GaBN2 in Pmm2 by PBE0@PBE => calculated VBM–CBM gap 4.11 eV
cubic sodium selenoantimonate by MACE-MPA-0 (machine-learned potential) => average volume per atom 27.3 A^3/atom [observed: volume = 26.38 Å³/atom (diffraction)]
simple cubic tin by DFT-PBE => average volume per atom 29.4 A^3/atom [observed: Sn (I41/amd): volume = 27.05 Å³/atom (diffraction)]
ordered Sc0.875Ga0.125N in P-6m2 by PET-OMAD-S (machine-learned potential) => average volume per atom 12.9 A^3/atom
WAlN2 in P63/mmc by PET-MAD-S 1.6 (machine-learned potential) => Voigt–Reuss–Hill shear modulus 188.9 GPa, polycrystalline Young's modulus (Hill) 473.7 GPa, elastic stiffness coefficient c11 581.2 GPa, elastic stiffness coefficient c12 203.3 GPa, elastic stiffness coefficient c13 141.8 GPa, elastic stiffness coefficient c33 762.2 GPa
K6NbAsSe8 in R3 by PET-MAD-S 1.6 (machine-learned potential) => Voigt–Reuss–Hill shear modulus 5.99 GPa, polycrystalline Young's modulus (Hill) 16.05 GPa, elastic stiffness coefficient c11 23.01 GPa, elastic stiffness coefficient c12 15.48 GPa, elastic stiffness coefficient c13 11.31 GPa, elastic stiffness coefficient c33 28.04 GPa
La3AlO6 in R-3 by SevenNet-0 (machine-learned potential) => lowest optical phonon frequency at Γ (imaginary shown as negative) 78.01 cm-1
ordered W0.25Mo0.75S2 in Pmm2, biaxially strained by -1.5% in the (010) plane by PBE+D3(BJ) => average volume per atom 16.9 A^3/atom
In3PAsSb in P3m1 by SevenNet-l3i5 (machine-learned potential) => average volume per atom 30.9 A^3/atom
Pd3Au3Sn2 in Pmm2, at 12 GPa by RPBE => density of states N(E) averaged over approximately EF ± 0.2 eV 0.362 states/eV per atom
V7WCN5 in Amm2 by SevenNet-l3i5 (machine-learned potential) (remark: without LO-TO splitting) => highest-frequency Γ mode without LO–TO splitting 717 cm-1
NbCrCN in P3m1, with the lattice vectors of NbMoCN by PW91 (remark: doubtful) => density of states N(E) averaged over approximately EF ± 0.2 eV 0.557 states/eV per atom, mean Fermi velocity ⟨vF⟩ 2.152 10⁵ m/s
Mg2H2O3, two-dimensional structure, +1.5% equibiaxial in-plane strain by HSE06@PBE => calculated minimum vertical band gap 4.259 eV
K2TaNbO6 in P4/mmm by DFT-PBEsol => lowest optical phonon frequency at Γ (imaginary shown as negative) -149.7 cm-1
β-tin-type InSb in I-4m2, +1.6% biaxial strain in the (001) plane, other dimensions held by DFT-PBE => density of states N(E) averaged over approximately EF ± 0.2 eV 0.422 states/eV per atom, mean Fermi velocity ⟨vF⟩ 11.78 10⁵ m/s
SiGe2N4 in I-42d, biaxially strained by -1.5% in the (001) plane by r²SCAN+D3(BJ) => calculated VBM–CBM gap 3.40 eV